compound  symmetry  case  theory  remark  result  expt.
Ti₂Cr  Cmcm  uniaxial strain ε = +2.4% along [010]  HSE  -  density of states within about 0.2 eV of the Fermi energy 0.879 states/eV per atom; strain energy 4.809 meV/atom; stress along the uniaxial loading direction (positive for tension) 4.396 GPa  -
Mg₃AgGa₂Al₃  P6̄2m  -  rev-vdW-DF2  -  density of states within about 0.2 eV of the Fermi energy 0.344 states/eV per atom  -
hcp iridium  P6₃/mmc  (112̄0) in-plane biaxial strain of +3.6%  HSE  -  V/N 14.7 Å^3/atom  unstrained Ir (Fm-3m): volume 14.15 Å³/atom (diffraction)
Au₂Ga₂Se₃S  Cm  -  GGA-PBEsol  -  static relative permittivity 10.7  -
MgZnGeS4  I-4  -1.2% uniaxial strain along [110]  r²SCAN  -  V/N 21.7 Å^3/atom  -
ZnMoN₂  P6₃/mmc  -  PET-MAD-S 1.6+D3(BJ) (machine-learned potential)  -  bulk modulus 287 GPa  -
Cd₅Hg₂S₆Se  Imm2  -  PET-OMat-S (machine-learned potential)  -  V/N 26.9 Å^3/atom  -
L1₁-ordered PtCu  -  -  HSE03  -  density of states within about 0.2 eV of the Fermi energy 0.315 states/eV per atom; mean Fermi velocity ⟨v_F⟩ 10.08 10⁵ m/s  -
TaTiN2  Pmn21  -  GGA-PBEsol  -  enthalpy of formation -1.13 eV/atom  -
Pb₂MgSnTe₄  R3̄m  -  r²SCAN  -  calculated E_g (direct) 0.853 eV  -
SrHg2Si2  I4/mmm  -  PBEsol+D3(BJ)  doubtful: it includes the strain energy of another functional's geometry  enthalpy of formation -0.17 eV/atom  -
BaRh₂Sn  R3̄m  -  AM05  -  enthalpy of formation -0.38 eV/atom  -
LaAu₂Sn₂  P2₁/m  -  TPSS  doubtful: it includes the strain energy of another functional's geometry  enthalpy of formation -0.64 eV/atom  -
LiFeHf₂O₆  R3  -  HSE  -  V/N 11.4 Å^3/atom  -
CaPb₂SnTe₄  P4/mmm  using the SrPb₂SnTe₄ cell parameters  HSE  -  calculated bandgap 1.16 eV  -
K₂AuCuTe₂  P6̄m2  -  HSE  doubtful: it includes the strain energy of another functional's geometry  enthalpy of formation -0.74 eV/atom  -
PbCd₃S₂Te₂  P3m1  -  r²SCAN  -  m_e* 0.22 m₀  -
LaAg3Si  Cm  on the lattice of LaAg3Ga  GGA-PBEsol  -  density of states within about 0.2 eV of the Fermi energy 0.437 states/eV per atom; direction-averaged Drude plasma frequency 3.461 eV; mean ρ_0 × λ over crystal directions 22.12 10⁻¹⁶ Ω m²  -
La₂Ag₂SiGa  P3m1  -  r²SCAN+SOC  doubtful: it includes the strain energy of another functional's geometry  enthalpy of formation -0.55 eV/atom  -
Pd4Ag3  I4/mmm  on the lattice of Au4Ag3  r²SCAN  -  density of states within about 0.2 eV of the Fermi energy 0.843 states/eV per atom  -
YScAg₂  P4/mmm  -  r²SCAN  -  phonon-limited basal-plane resistivity at 300 K 20.45 uOhm cm; e-ph resistivity at 300 K (I ∥ c) 26.20 uOhm cm; EPC constant λ 0.366; electronic mean free path ℓ at 300 K 5.815 nm  -
lithium superoxide  P2₁/c  -  HSE  -  calculated bandgap 2.08 eV  -
Zn2SnO4  I41/amd  at 9 GPa  r²SCAN+D3(BJ)-ATM  -  calculated E_g (direct) 1.826 eV  -
La₄YSi₂O₁₂  Cm  -  WC  doubtful: it includes the strain energy of another functional's geometry  E_mix (ref. Y₅Si₂O₁₂ and La₅Si₂O₁₂, both C2/m) 4.820 meV/atom  -